Computed values

Calculations on cubic LaMg3 (space group Fm-3m, No. 225) with PBE yield a shear modulus of 26 GPa and a Young's modulus of 63 GPa.
With r²SCAN+rVV10, we obtain for beta-PbF2 a formation energy of -2.59 eV/atom. In the lab, PbF2 (Fm-3m) shows a formation enthalpy of -676.13 kJ/mol (beta).
Calculations on monoclinic Tl2AgBSe4 (space group Pc, No. 7) with PBEsol yield a net magnetic moment μ of 0.00 μ_B/atom.
Calculations on Nb2CN (space group R3m) with r2SCAN yield a shear modulus of 170.2 GPa and a Young's modulus of 431 GPa.
With HSE06, we obtain for RbBeNbO4 (space group P63) a theoretical band gap Eg of 6.13 eV.
Calculations on orthorhombic RbNaSe3 (space group Cmc2_1, No. 36) (ISPIN = 1) with r²SCAN+rVV10 yield a volume per atom of 29.3 Å3/atom.
Calculations on monoclinic La4B3N6 (space group C2/m, No. 12) with r²SCANh yield a theoretical band gap Eg of 0.00 eV.
Calculations on hexagonal KAgS (space group P-6m2, No. 187) with HSEsol yield a formation energy of -0.74 eV/atom.
With r²SCAN+rVV10, we obtain for orthorhombic Na3Al2Sn2Bi (space group Cmcm, No. 63) a volume per atom of 26.4 Å3/atom.
With HSE06, we obtain for monoclinic PdSeS (space group C2/m, No. 12) a theoretical band gap Eg of 0.00 eV. Experiment gives PdSeS (alloy, Pbca) a band gap of 0.65 eV.
With r2SCAN, we obtain for orthorhombic CoFe2SiN4 (space group Pmn2_1, No. 31) a volume per atom of 10.7 Å3/atom.
With r²SCAN+rVV10, we obtain for monoclinic ReCl4 (space group C2, No. 5) a net magnetic moment μ of 0.00 μ_B/atom.
Calculations on trigonal KNiTeO6 (space group P312, No. 149) with r²SCAN+rVV10 yield a net magnetic moment μ of 0.11 μ_B/atom.
Calculations on hexagonal RbMnBr3 (space group P6_3/mmc, No. 194) with r2SCAN yield a net magnetic moment μ of 0.00 μ_B/atom.
With r²SCAN+rVV10, we obtain for orthorhombic Na2CaSe2 (space group Pbcn, No. 60) a net magnetic moment μ of 0.00 μ_B/atom.
With r2SCAN, we obtain for orthorhombic Mg2Cu (space group Fddd, No. 70) a shear modulus of 34 GPa and a Young's modulus of 86 GPa.
Calculations on monoclinic Bi2GaAlO6 (space group Cm, No. 8) with HSE06 yield a theoretical minimum vertical gap between the valence and conduction bands of 3.78 eV.
With PBE, we obtain for tetragonal TlHg2InTe4 (space group I-42m, No. 121) a formation energy of -0.19 eV/atom.
With r2SCAN, we obtain for trigonal VMo2N3 (space group P3m1, No. 156) a ρ_calc of 8.28 g/cc, a cohesive energy per atom of 5.83 eV/atom and a density of states at the Fermi energy of 0.33 per eV per atom.
With HSE06, we obtain for tetragonal AgIn3As2Te2 (space group P-4m2, No. 115) a theoretical minimum vertical gap between the valence and conduction bands of 0.42 eV.
With r2SCAN, we obtain for hexagonal LiScSn (space group P6_3/mmc, No. 194) (ISPIN = 1) a shear modulus of 51 GPa and a Young's modulus of 121 GPa.
Calculations on rhombohedral KAl(CO3)2 (space group R-3, No. 148) with r2SCAN yield a formation energy of -2.09 eV/atom.
With r2SCAN, we obtain for perovskite CaRhO3 a largest atomic magnetic moment of 0.50 Bohr magnetons, a magnetization of 0.21 T and an abs(P(EF)) of 100 %.
Calculations on orthorhombic RbCuNi2S4 (space group Cmmm, No. 65) with r2SCAN yield a formation energy of -0.61 eV/atom.